Calculated properties

Rb2CuCl4·2H2O (P42/mnm) by HSE06 hybrid DFT => ε_inf 2.64, RI 1.63, birefringence 0.014, reflectivity below the band gap 0.057, clamped-ion polarisability 19.7 Å³ per formula unit; vs experiment: refractive index = 1.621 (at 589 nm, along c, grain immersion in white light)
Rb2MnTe2 (Ibam) by HSE06 hybrid DFT => ε_inf 4.14, RI 2.03, birefringence 0.178, reflectivity below the band gap 0.116, clamped-ion polarisability 23.6 Å³ per formula unit
Cd4Te3S (Pmn21) by r2SCAN and r2SCAN+rVV10 => ε_inf 6.90, ε_ion 3.19, RI 2.63, birefringence 0.026, reflectivity below the band gap 0.201, clamped-ion polarisability 40.5 Å³ per formula unit
SrPdRhO6 (P312) by HSE06 hybrid DFT => ε_inf 10.6, RI 3.25, birefringence 1.475, reflectivity below the band gap 0.281, clamped-ion polarisability 22.6 Å³ per formula unit
schafarzikite-type MgSb2O4 by r2SCAN meta-GGA => ε_inf 4.20, ε_ion 4.86, RI 2.05, birefringence 0.081, reflectivity below the band gap 0.119, clamped-ion polarisability 13.3 Å³ per formula unit
elpasolite Cs2KYF6 by r2SCAN meta-GGA (remark: has imaginary modes) => ε_inf 2.14, RI 1.46, birefringence 0.000, reflectivity below the band gap 0.035, clamped-ion polarisability 13.8 Å³ per formula unit, highest polar LO phonon frequency 469 cm⁻¹
Ba5V3O12F apatite by r2SCAN meta-GGA => ε_inf 3.25, ε_ion 7.18, RI 1.80, birefringence 0.018, reflectivity below the band gap 0.082, clamped-ion polarisability 38.1 Å³ per formula unit
Ca3Zr2O7 (Cmcm) by HSE06 hybrid DFT => ε_inf 3.76, RI 1.94, birefringence 0.027, reflectivity below the band gap 0.102, clamped-ion polarisability 18.7 Å³ per formula unit
TaMoO4 (Cmmm) by PBEsol+U (remark: has imaginary modes) => ε_inf 6.10, RI 2.47, birefringence 0.385, reflectivity below the band gap 0.179, clamped-ion polarisability 10.7 Å³ per formula unit, highest polar LO phonon frequency 802 cm⁻¹
Sr5Ta4O15 (P-3m1) by HSE06 hybrid DFT => ε_inf 4.00, RI 2.00, birefringence 0.087, reflectivity below the band gap 0.111, clamped-ion polarisability 38.2 Å³ per formula unit
Sr3TbRhO6 (R-3c) by HSE06 hybrid DFT => ε_inf 4.13, RI 2.03, birefringence 0.168, reflectivity below the band gap 0.116, clamped-ion polarisability 19.1 Å³ per formula unit
Fe3(O2)4(PO4)2 (P-1) by r2SCAN+U+rVV10 and HSE06 (remark: has imaginary modes) => ε_inf 2.70, RI 1.64, birefringence 0.225, reflectivity below the band gap 0.059, clamped-ion polarisability 24.7 Å³ per formula unit, highest polar LO phonon frequency 1601 cm⁻¹